Simulation summary

compound	symmetry	case	theory	remark	result	measured
MoTi$_4$	I4/m	(1 0 0) slab, slab thickness = 3.6 Å	r2SCAN meta-GGA	-	density of states within about 0.2 eV of the Fermi level 1.932 states/eV per atom	-
Al$_4$As$_3$GaP$_2$	R3m	(11-20) slab, slab thickness = 4.0 Å	HSE06 hybrid DFT	-	ionization potential 6.21 eV	-
AgIn$_3$Ti$_4$	Fmmm	Cd$_\text{In}$ (next to 4 Ag and 8 Ti), sublattice concentration 1/12	TM	-	density of states within about 0.4 eV of the Fermi level 1.043 states/eV per atom	-
GeSi$_6$Sn$_3$	Cm	Ge$_\text{Si}$ (q = 0) (site 1 of 6), 30-atom host supercell	r2SCAN meta-GGA	-	computed gap between filled and empty levels 0.052 eV	-
zircon-type scandium orthovanadate	-	Nb$_\text{V}$, sublattice concentration 1/6	GGA-PBEsol	-	computed widest gap near the Fermi level 2.724 eV; computed gap between filled and empty levels 2.724 eV	undoped ScVO4 (I41/amd): optical gap 3.49 eV (77 K, lowest band of the luminescence excitation spectrum)
Ti4In3	P63/m	(10-10) surface, 13.8 Å film	r²SCAN+D3(BJ)-ATM	-	work function 3.69 eV	-
LaNi$_4$Ti$_7$	I-4m2	intermediate defect pair	GGA-PBEsol	-	density of states within about 0.4 eV of the Fermi level 1.392 states/eV per atom; interaction energy of the pair (negative for attraction) -0.276 eV	-
V3W3N4	P4mm	-	r²SCAN+SOC	doubtful: it includes the strain energy of another functional's geometry	formation energy -0.71 eV per atom	-
InPt$_6$W	P4/mmm	Ga$_\text{In}$, sublattice concentration 1/4	r2SCAN meta-GGA	-	lattice constant a 3.951 Å; lattice constant c 8.007 Å; mean distance from the doped site to its 12 nearest neighbours 2.817 Å; change in volume per atom -0.880 %	-
Ge$_3$Si$_4$Sn	Cmm2	V$_\text{Si}$ (q = 0) (next to 2 Ge and 2 Si), relative to the pure elements, supercell of 32 atoms	GGA-PBEsol	-	formation energy 2.32 eV	-
CuSiO3	Pmma	-	rVV10	not the ground state	largest spin moment on one atom 0.665 μB	-
Co$_2$FeNi	P4mm	-	HISS	-	computed band gap 0.00 eV	-
CGe$_2$Si$_5$Sn$_2$	Cm	-	rSCAN	doubtful: it includes the strain energy of another functional's geometry	formation energy 0.19 eV per atom	-
Nb6C5N	P-31m	neutral C vacancy (site 1 of 3), 36-atom cell	r2SCAN meta-GGA	-	mean outward shift of the defect site's first shell of neighbours 0.058 Å; largest shift of a host atom 0.118 Å	-
Ge$_8$SiSn$_3$	Pmm2	In$_\text{Sn}$ (next to 2 Si and 2 Sn), sublattice concentration 1/12	r2SCAN meta-GGA	-	lattice constant a 4.095 Å; lattice constant b 4.173 Å; lattice constant c 17.87 Å; mean distance from the doped site to its 4 nearest neighbours 2.666 Å; change in volume per atom -0.142 %	-
spinel Mg$_2$O$_4$V	-	Sb$_\text{Mg}$, sublattice concentration 1/8	r2SCAN meta-GGA	-	density of states within about 0.4 eV of the Fermi level 0.248 states/eV per atom; spin polarisation near the Fermi level 79.03 %; net spin moment of the cell 5.046 μB; largest spin moment on one atom 1.431 μB	-
Ni$_5$Se$_2$Si	-	Ni$_\text{Se}$ (q = 0) in a sheet, 32-atom host supercell	DFT-LDA	doubtful	net spin moment of the cell 0.000 μB	-
α-copper(II) orthovanadate	P-1	Ir$_\text{V}$, sublattice concentration 1/4	M06-SX	doubtful	computed widest gap near the Fermi level 2.569 eV; computed gap between filled and empty levels 2.569 eV; net spin moment of the cell 2 μB; largest spin moment on one atom 0.790 μB	undoped Cu3V2O8 (P-1): band gap 2.18 eV (powder, diffuse reflectance)
B$_6$HfZr$_2$	P-31m	V$_\text{Zr}$ (q = 0), relative to the pure elements, supercell of 27 atoms	r²SCAN+SOC	doubtful: it includes the strain energy of another functional's geometry	formation energy 5.68 eV	-
fergusonite yttrium orthoniobate	-	Hf$_\text{Y}$, sublattice concentration 1/8	r²SCAN+D3(BJ)	doubtful: it includes the strain energy of another functional's geometry	substitution energy 2.13 eV	-
Cu2ZrSe3	P21/m	-	PET-OMat-S+D3(BJ) (machine-learned potential)	-	volume 20.4 Å³ per atom	-
Br$_3$Ca$_2$Cl$_4$Cs$_4$I	Amm2	-	AM05	-	mean electron effective mass 0.37 electron masses	-
Th3P4-type trihafnium tetranitride	-	Ba$_\text{Hf}$, sublattice concentration 1/12	HSE06 hybrid DFT	-	substitution energy 6.42 eV	-
Sc4Si3GeO14	R-3m	-	OFR2	doubtful: it includes the strain energy of another functional's geometry	formation energy -3.05 eV per atom	-